DFT results

HSE06 gives MgCd₂SSe₂ (space group P3̄m1, No. 164) a calculated smallest direct gap of 2.050 eV. DD-r2SCANH gives CsRhS2 (space group R3m) a calculated smallest direct gap of 2.308 eV. DD-RSH-CAM gives Mo₂PbCaO₈ (space group I4̄, No. 82) a calculated smallest direct gap of 5.303 eV. HSE12s gives Al2AgAuO4 (space group P-6m2) a calculated smallest direct gap of 2.922 eV. HSE06 predicts that Al₃N₂P (space group Cmc2₁, No. 36) has a calculated smallest direct gap of 3.539 eV. HSEsol gives Mo₂ZrSe₈ (space group P3̄m1, No. 164) a calculated smallest direct gap of 0.680 eV. HSE06 gives SiGe7 (space group P-4m2) (-1.5% uniaxial strain along [001]) a calculated smallest direct gap of 0.872 eV. TPSSh predicts that NiSeBr (space group C2/m, No. 12) (constrained to the PdSeBr lattice) has a calculated smallest direct gap of 1.647 eV. As measured, In0.8Al0.2P (P63mc) has a band gap of 1.8 eV (nanostructure, 300 K, broad cathodoluminescence peak assigned to the shell). HLE16 predicts that ordered In₀.₈Al₀.₂P (space group I4̄m2, No. 119) has a calculated smallest direct gap of 1.568 eV. M08-HX gives NaBaLaBr6 (space group P3) (+1% biaxial strain in the (0001) plane) a calculated smallest direct gap of 7.118 eV. r²SCAN predicts that Bi₂AcLi₂K (space group P3̄m1, No. 164) has a calculated smallest direct gap of 1.341 eV. r²SCAN gives Sb₂SO₆ (space group Ccce, No. 68) (constrained to the Sb₂SeO₆ lattice) a calculated smallest direct gap of 2.353 eV. r2SCANh gives AlBiZnSeTe₃ (space group P1, No. 1) a calculated smallest direct gap of 1.588 eV. GW (G0W0@PBE) gives TeAsBr (space group C2/m, No. 12) a calculated smallest direct gap of 1.472 eV. B3LYP gives Al₆PAs₂Sb₃ (space group P1, No. 1) (constrained to the Ga₆PAs₂Sb₃ lattice) a calculated smallest direct gap of 1.871 eV. HSE06+D3 predicts that TlInCl6 (space group C2) (-3.6% biaxial strain in the (001) plane) has a calculated smallest direct gap of 3.946 eV, an energy relative to the unstrained cell of 13.10 meV/atom and a mean in-plane stress, positive in tension of -2.096 GPa.